Simulation summary

DFT-PBEsol gives WMoSi4 in C2/m (+3% uniaxial strain along [001], other dimensions held) a mean NN distance of 2.593 Å, a minimum first-shell distance around Mo of 2.621 Å and a maximum distance from Mo to its first-shell neighbors of 2.632 Å.
DFT-PBE gives PbSi2Ge3 in #156 (+0.75% biaxial strain in the (0001) plane) a lattice parameter a of 4.157 Å, a cell parameter along the c axis of 10.30 Å, a calculated density of 5.185 g cm⁻³, a mean NN distance of 2.485 Å, a minimum first-shell distance around Si of 2.416 Å and a maximum distance from Si to its first-shell neighbors of 2.516 Å.
PW91 gives CdPbSe2 in #123 a volume of 26.9 Å³ per atom.
DFT (LDA) predicts that LaY in #187 (at 2 GPa) has a lowest Γ-point phonon frequency excluding acoustic modes (imaginary reported as negative) of 47.97 cm^-1.
In the lab, GaSe (hexagonal layered) shows a smallest direct gap of 2.2 eV. DFT (LDA) gives GaSe (gallium selenide) in #12 a theoretical Eg (direct) of 1.302 eV.
DFT (LDA) predicts that NaLaSn2O6 in Pmm2 has an E_f of -2.46 eV/atom.
In experiments on CuSe2 (phase not stated), the formation enthalpy is -10.3 kcal/mol, or -0.149 eV/atom (298 K). DFT-PBE gives CuSe2 in Pa-3 (remark: doubtful: it includes the strain energy of another functional's geometry) an E_f of -0.07 eV/atom.
PBE+U gives Ba2SrMn3O7 in #47 a magnetic moment of 1.00 Bohr magnetons per atom.
revTPSS gives InBN2 in #115 a lowest Γ-point phonon frequency excluding acoustic modes (imaginary reported as negative) of 231.0 cm^-1.
DFT-PBE gives Ti5CN4 in #166 an electronic density of states near the Fermi level (within about 0.2 eV) of 0.382 states/eV per atom.
DFT-PBEsol gives Ni3In2PBr in #160 (remark: without LO-TO splitting) a highest optical phonon frequency at Γ of 430 cm^-1.
In the lab, unstrained MgF2 (P42/mnm) shows a highest zone-centre phonon of 515 cm⁻¹ (polarized Raman scattering at room temperature). r2SCAN+D3(BJ) gives tetragonal magnesium fluoride (-3.6% biaxial strain in the (001) plane, other dimensions held) (remark: without LO-TO splitting) a highest optical phonon frequency at Γ of 591 cm^-1.